Benchmark for Pb2HoAl3O8 (Pn-3m)

Volume: expt.: 14.91 Å³/atom (diffraction) | calculated: r2SCAN 14.97 Å³/atom